DFT results

compound	symmetry	theory	remark	atomic volume [Å^3/atom]	experimental value
Te8Se	C2	DFT (PBEsol)	-	31.1	-
Cu2InAlO4	P-3m1	DFT (PBEsol)	-	11.7	-
Cd3SSeTe	Imm2	Stillinger-Weber (force field)	-	28.6	-
Bi2TaNb3Ge4Sb2	I4mm	DFT (PBEsol)	-	19.3	-
Ni2Cu5	C2/m	DFT (r2SCAN)	-	11.1	-
Ga2AsSb	P3m1	DFT (PBE)	-	26.9	-
tetragonal scheelite BVO	-	DFT (PBEsol)	-	12.6	BiVO4 (Pbcn): volume 13.51 Å³/atom (diffraction)
Sn2S3Se	Cm	r2SCAN+rVV10	-	23.9	-
ZrMoN2	P-6m2	SevenNet-0 (machine-learned potential)	-	13.1	-
NaBaIn2GaP4	P-42m	PET-MAD-S 1.6 (machine-learned potential)	-	27.7	-
PtPdNi2Si2	P3m1	DFT (LDA)	-	12.8	-
NbSeTe	P63mc	rev-vdW-DF2	-	24.5	-
Ta2ZrN3	P-62m	DFT (PBE)	-	11.9	-
Mo2CoPtSi8	P2/m	DFT (PBE)	-	15.2	-
cubic perovskite barium stannate	-	r2SCAN+D3(BJ)	-	14.0	volume 13.87 Å³/atom (diffraction)
Al4PAs3	Amm2	GFN1-xTB (tight binding)	-	21.5	-
Fe2PtNi	Pmmm	EAM (force field)	-	11.8	-
magnesium hafnate	R3c	SevenNet-l3i5 (machine-learned potential)	-	11.6	-
KTiZr2O6	Amm2	MACE-MPA-0 (machine-learned potential)	doubtful: it relaxed to a cell whose proportions differ from the given one's by over 8%	20.5	-
Y3AlO6	R3	DFT (PBEsol)	-	12.5	-
HfSn2N4	P21/m	PET-OMat-S (machine-learned potential)	-	16.8	-
SnGeSi2O8	Pm	rigid-ion Morse (force field)	-	9.5	-
SiGe	Pmma	DFT (r2SCAN)	-	21.4	-
permingeatite (Cu3SbSe4)	-	DFT (PBE)	-	23.4	volume 22.59 Å³/atom (diffraction)
In4Se3S	Cm	PBE+D3(BJ)	-	28.3	-
CuCrTe2	P-4m2	rev-vdW-DF2	-	24.4	-
marcasite-type osmium diphosphide	Pnnm	revTPSS	-	14.6	volume 14.45 Å³/atom (120 K, diffraction)
silver copper sulfide	Cmcm	DFT (r2SCAN)	-	18.3	volume 18.00 Å³/atom (diffraction)
rock-salt lithium bromide	Fm-3m	DFT (LDA)	-	18.8	volume 20.81 Å³/atom (diffraction)
A15 Mo3Pt	-	DFT (PBEsol)	-	15.2	volume 15.50 Å³/atom (diffraction)
Li2RhGa	F-43m	PET-OMat-S (machine-learned potential)	-	13.5	volume 13.72 Å³/atom (diffraction)
Sn3Si	P-4m2	SevenNet-0 (machine-learned potential)	-	31.7	-